Formula & Symmetry & System & Theory & Remark & Result & experiment \\
\hline
Al$_4$N$_3$P & Amm2, orthorhombic & - & GGA-PBEsol & - & cell volume per atom 13 Å³/atom & - \\
BaZr$_2$O$_5$ & C2/m, monoclinic & - & HSE & - & computed smallest direct gap 4.979 eV & - \\
ZrN & P6$_3$/mmc, hexagonal & +1.5% shear strain between [11-20] and [0001] & GGA-PBE & doubtful & average Fermi velocity 4.619 10⁵ m/s & - \\
Ga5AlP6 & C222 & -2.4% biaxial strain in the (001) plane & GGA-PBEsol & without LO-TO splitting & highest-frequency Γ mode without LO–TO splitting 453 cm^-1 & - \\
W$_3$Mo$_3$Co$_7$ & R3m, rhombohedral & - & GGA-PBE & - & density of states N(E) averaged over approximately E$_F$ ± 0.4 eV 1.115 states/eV per atom; spin polarisation near the Fermi level -5.42 %; highest spin magnetic moment among all atomic sites 0.930 Bohr magnetons & - \\
TaNb2P3 & Amm2 & - & r2SCAN+rVV10 & - & density of states N(E) averaged over approximately E$_F$ ± 0.2 eV 0.165 states/eV per atom & - \\
Zn$_2$SeTe & P3m1, trigonal & - & GGA-PBEsol & - & E$_f$ -0.5 eV per atom & - \\
TiSiO$_4$ & P$\bar{3}$m1, trigonal & at 6 GPa & DFT-LDA & - & computed band-gap energy 3.3 eV & - \\
BaAl$_2$ZrO$_6$ & P4/mmm, tetragonal & - & GGA-PBEsol & - & min. optical phonon freq. at Γ (imag. as negative) -254.3 cm^-1 & - \\
monoclinic ZrO2 & P21/c & -1.5% biaxial strain in the (001) plane & rigid-ion Morse (force field) & - & cell volume per atom 12 Å³/atom & unstrained ZrO2 (P21/c): volume = 11.73 Å³/atom (298 K, diffraction) \\
Sr$_2$CdP$_2$ & Ibam, orthorhombic & on the lattice of Sr2ZnP2 & HSE & - & computed smallest direct gap 1.653 eV & - \\
Pb$_2$ZrTiO$_6$ & P4/mmm, tetragonal & - & SCAN & doubtful & CBM effective mass 0.81 mₑ & - \\
LiCu6Cd & P4/mmm & - & AM05 & doubtful: it relaxed to a cell whose proportions differ from the given one's by over 8% & min. optical phonon freq. at Γ (imag. as negative) 107.5 cm^-1 & - \\
Sb & Im$\bar{3}$m, cubic & - & PET-OMat-S (machine-learned potential) & - & isotropic aggregate V$_P$ 3.378 km/s; aggregate shear-wave velocity V$_S$ 1.526 km/s; θ$_D$ from the mean sound velocity 170.2 K & Sb (R-3m): transverse speed of sound = 1800 m/s (295 K); Sb (rhombohedral, R-3m): longitudinal speed of sound = 3140 m/s (293 K), Debye temperature = 211 K \\
ScNbSe$_4$ & P$\bar{6}$m2, hexagonal & -1.2% biaxial strain in the (0001) plane & PBE+D3(BJ) & - & cell volume per atom 22 Å³/atom & - \\
gamma-ZrH & P4$_2$/mmc, tetragonal & at 3 GPa & GGA-PBE & - & density of states N(E) averaged over approximately E$_F$ ± 0.2 eV 0.531 states/eV per atom; average Fermi velocity 3.621 10⁵ m/s & - \\
Ga$_3$NPAs & P3m1, trigonal & on the lattice of Al3NPAs & PET-OMAD-S (machine-learned potential) & - & elastic stiffness constant C$_{44}$ 38.50 GPa; Poisson's ratio (Voigt–Reuss–Hill average) 0.303; isotropic aggregate V$_P$ 5.412 km/s; aggregate shear-wave velocity V$_S$ 2.874 km/s; θ$_D$ from the mean sound velocity 368.2 K & - \\
Y3Ga4N7 & C2/m & - & GGA-PBE & - & hole effective mass (harmonic mean over directions) 0.575 mₑ & - \\
Ti$_4$Al$_2$CN & P$\bar{3}$m1, trigonal & at 7.5 GPa & GGA-PBEsol & - & computed band-gap energy 0.0 eV & - \\
ZrCu$_2$Au & Fm$\bar{3}$m, cubic & - & MACE-MPA-0 (machine-learned potential) & without LO-TO splitting & highest-frequency Γ mode without LO–TO splitting 178 cm^-1 & - \\
Sr3O2S & P-3m1 & - & MACE-MPA-0+D3(BJ) (machine-learned potential) & - & cell volume per atom 20 Å³/atom & - \\
SnGe$_3$ & C2/m, monoclinic & - & GFN1-xTB (tight binding) & - & energy relative to the ordered P$\bar{4}$m2 structure -23.11 meV/atom & - \\
Sn$_3$Ge$_3$N$_8$ & R3, rhombohedral & - & SevenNet-l3i5 (machine-learned potential) & - & E$_f$ 0.2 eV per atom & - \\
InGeSbTe$_4$ & I$\bar{4}$m2, tetragonal & - & PET-OMat-S (machine-learned potential) & without LO-TO splitting & highest-frequency Γ mode without LO–TO splitting 119 cm^-1 & - \\